HfZr3CN3 in No. 47, point defect Hf_Zr^{0} (site 1 of 2), 32-atom host supercell, chemical potentials taken from the elemental phases by PET-MAD-S 1.6 (machine-learned potential) => defect formation energy -0.01 eV
Cu4OS in P-43m, (110) surface, 6.4 Å film by DFT-LDA => electron affinity 4.92 eV
Cr3GeN in No. 113 by GGA-PBE (remark: doubtful: the average over energy may be far from the value at the Fermi level itself, and can even change the other way) => density of states within about 0.2 eV of the Fermi level 0.933 states/eV per atom
HfTiC2 in P4/mmm by WC => theoretical band gap 0.00 eV
(001) WCr2Si6 surface in No. 21, t_film = 12.8 Å by SevenNet-0 (machine-learned potential) => surface energy 1.45 J/m2
lead metastannate in No. 161 by HSE06@PBE => theoretical widest gap near the Fermi level 2.771 eV, theoretical gap between filled and empty levels 2.771 eV; vs experimental value: PbSnO3 (Fd-3m): band gap = 2.8 eV (powder, UV-vis diffuse reflectance)
Zn2SeS in No. 115, point defect S_Se^{0}, 32-atom host supercell, chemical potentials taken from the elemental phases by r2SCAN meta-GGA => defect formation energy -0.28 eV
BiSbSe2Te in R3m by PBE+D3 => theoretical smallest direct gap 0.346 eV; vs experimental value: BiSbSe2Te (tetradymite solid solution, R-3m): band gap = 0.3 eV (77 K, scanning tunneling spectroscopy)
(10-10) cinnabar-type mercury selenide surface, t_film = 6.2 Å by r2SCAN+rVV10 => ionization energy 5.74 eV; vs experimental value: HgSe (F-43m): ionisation energy = 5.8 eV (photoelectric threshold)
Zn2GaAl3O8 in No. 1, point defect Al_Zn^{0} (site 2 of 2), 28-site supercell by GGA-PBEsol => mean outward shift of the defect site's first shell of neighbours -0.150 Å, largest shift of a host atom 0.166 Å
(100) NaMnSb surface in No. 129, t_film = 4.3 Å by GGA-PBEsol (remark: not the ground state) => work function 3.29 eV
BaCuF4 in No. 36, point defect V_F^{0} (site 1 of 4), 24-atom host supercell, chemical potentials taken from the elemental phases by r2SCAN meta-GGA (remark: doubtful: it includes the strain energy of another functional's geometry) => defect formation energy 3.25 eV
TiP in P63/mmc, (11-20) surface, 8.6 Å film by DFT-LDA => density of states within about 0.2 eV of the Fermi level 0.694 states/eV per atom
half-Heusler LiCdP in No. 216 by GGA-PBE => lattice constant a 6.132 Å, density 4.330 g/cm³, mean distance to the nearest neighbour 2.655 Å, mean distance from Cd to its 4 nearest neighbours 2.655 Å; vs experimental value: a = 6.087 Å (MgAgAs type)
ZrTiN2 in No. 59 by r2SCAN+rVV10 => density of states within about 0.4 eV of the Fermi level 0.356 states/eV per atom
LiAgCl2 in No. 156, point defect Cl_Li^{0}, 36-site supercell by GGA-PBE => mean outward shift of the defect site's first shell of neighbours 0.283 Å, largest shift of a host atom 1.087 Å